DFT-LDA gives CaF2-type NiSi2 (-2.4% biaxial strain in the (110) plane, other dimensions held) (remark: doubtful) an average in-plane stress (σ_xx + σ_yy)/2 (tensile > 0) of -10.52 GPa.
GW (G0W0 from PBE) gives Al2InGaO6 [R3] a calculated band gap E_g of 5.15 eV.
DFT (PBEsol) gives cubic LiI (-1% biaxial strain in the (001) plane) a total (electronic + ionic) dielectric constant of 13.3. Experimentally, unstrained LiI (Fm-3m) has a static permittivity of 16.85.
BLYP predicts that ordered Hf0.75Zr0.25O2 [P-4m2, No. 115] (-0.8% biaxial strain in the (100) plane) (remark: doubtful) has a hole effective mass (harmonic mean over directions) of 1.191 m0.
PBE+D3(BJ) predicts that Zn2NCl [P3m1, No. 156] (+1% biaxial strain in the (0001) plane) has a strain perpendicular to the (0001) plane of -0.507 %.
SevenNet-0 (machine-learned potential) predicts that BaCaFeH6 [F-43m, No. 216] has a V/N of 11.9 Å³ per atom.
PBE+D3(BJ) gives LiBiO2 [P4mm, No. 99] (+3% biaxial strain in the (100) plane) (remark: without LO-TO splitting) an ω_max(Γ) of 527 cm-1.
DFT-LDA gives MgZn2O3 [Cm, No. 8] (-1.5% biaxial strain in the (001) plane) a calculated min. direct gap of 1.563 eV. As measured, MgZn2O3 (alloy, P63mc) has a band gap of 3.99 eV (film, optical transmission).
DFT (PBE) gives In2GaAl5N8 [P3m1] (-1.6% biaxial strain in the (0001) plane) a strain perpendicular to the (0001) plane of 0.840 %.
hybrid DFT (HSE06) predicts that w-BN [P63mc] has a calculated band gap E_g of 6.68 eV. As measured, BN (phase not stated) has a band gap of 6.4 eV (300 K, indirect).
CHGNet 0.3.0 (machine-learned potential) gives zinc-blende InSb [F-43m] (+1% uniaxial strain along [001]) an energy relative to the unstrained structure of -0.010 meV/atom and a uniaxial stress (+ tensile, − compressive) of -0.007 GPa.
PBE+U predicts that ZnSbCoO4 [P4322, No. 95] has an a of 6.301 angstrom and a c of 8.869 angstrom.
PET-OMat-S (machine-learned potential) predicts that Ta3MoO6 [R3, No. 146] has a Voigt–Reuss–Hill shear modulus of 34.58 GPa, a Young's modulus (Voigt–Reuss–Hill average) of 98.60 GPa, a single-crystal elastic constant C11 of 231.1 GPa, a single-crystal elastic constant C12 of 218.8 GPa, a single-crystal elastic constant C13 of 193.3 GPa and a single-crystal elastic constant C33 of 331.1 GPa.
DFT-LDA predicts that rock-salt SrSe [Fm-3m] (+3% biaxial strain in the (001) plane) has a total (electronic + ionic) dielectric constant of 12.7. When unstrained SrSe (Fm-3m) is measured, the static permittivity is 8.5.
DFT-LDA gives TiTa2NbC4 [P2/m, No. 10] a density of states within about 0.2 eV of the Fermi energy of 0.329 states/eV per atom.
PET-OMat-S (machine-learned potential) predicts that In3Al2NSb4 [R3m] (remark: without LO-TO splitting) has an ω_max(Γ) of 474 cm-1.
DFT (PBEsol) gives TiVFe2 [P4/mmm] (+2.4% uniaxial strain along [001]) a calculated band gap E_g of 0.00 eV.
revTPSS predicts that Ta3AlC2 MAX phase (remark: doubtful: it includes the strain energy of another functional's geometry) has a heat of formation of -0.67 eV atom⁻¹.
DFT (r2SCAN) gives AlCu [P4/mmm, No. 123] (+2.25% biaxial strain in the (001) plane) a calculated band gap E_g of 0.00 eV. Measurements on unstrained AlCu (C2/m) find a band gap of 0 eV (metallic, no gap).
DFT-LDA gives WTa2 [P-3m1, No. 164] (remark: without LO-TO splitting) an ω_max(Γ) of 171 cm-1.
DFT-LDA gives ordered Ge0.5Si2.5N4 [R-3m, No. 166] (remark: doubtful: it includes the strain energy of another functional's geometry) a heat of formation of -1.13 eV atom⁻¹.
DFT (PBEsol) gives GeSb2SeTe3 [Imm2, No. 44] (at 1 GPa) a calculated band gap E_g of 0.00 eV.
DFT (PBEsol) predicts that Cd3S2Se [P2/m, No. 10] (-0.8% biaxial strain in the (001) plane) has an a of 6.672 angstrom, a unit cell dimension b of 3.842 angstrom, a c of 9.584 angstrom, a D_calc of 6.495 g/cc, a mean nearest-neighbor separation of 2.709 angstrom and a shortest center-to-vertex distance in the Cd coordination polyhedron of 2.681 angstrom.
revTPSS gives Pt [Fm-3m, No. 225] a single-crystal elastic constant C44 of 78.93 GPa. As measured, it has a C44 of 77 GPa (extrapolated to 0 K).
DFT (PBEsol) predicts that MgSn2O3 [P21/m, No. 11] has a D_calc of 4.853 g/cc, a mean nearest-neighbor separation of 2.086 angstrom, an a of 5.974 angstrom, a unit cell dimension b of 3.944 angstrom, a c of 9.049 angstrom and an angle between the a and c axes of the conventional cell of 96.20 °.
DFT (PBE) gives S [P3121, No. 152] (remark: doubtful) an a of 5.170 angstrom.
GFN1-xTB (tight binding) predicts that Ga4PAs3 [Pmm2] has a V/N of 23.6 Å³ per atom.
DFT (r2SCAN) gives SnZnO2 [P3m1, No. 156] (remark: without LO-TO splitting) an ω_max(Γ) of 487 cm-1.
MACE-MPA-0 (machine-learned potential) gives AuCuCd2Si2 [F222, No. 22] a lowest q = 0 optical phonon frequency ν_opt (minus sign if imaginary) of 45.67 cm-1.
DFT (r2SCAN) predicts that TaNbO5 [Pmc21, No. 26] (-1.5% biaxial strain in the (010) plane) has a maximum first-shell O–neighbour separation r_max of 1.921 angstrom.
MACE-MPA-0 (machine-learned potential) gives PdAu [Pm-3m] (on the lattice of PdCu) (remark: without LO-TO splitting) an ω_max(Γ) of 245 cm-1.
PET-OMat-S (machine-learned potential) predicts that TlCdLaMoO6 [F-43m, No. 216] has a lowest q = 0 optical phonon frequency ν_opt (minus sign if imaginary) of -235.6 cm-1.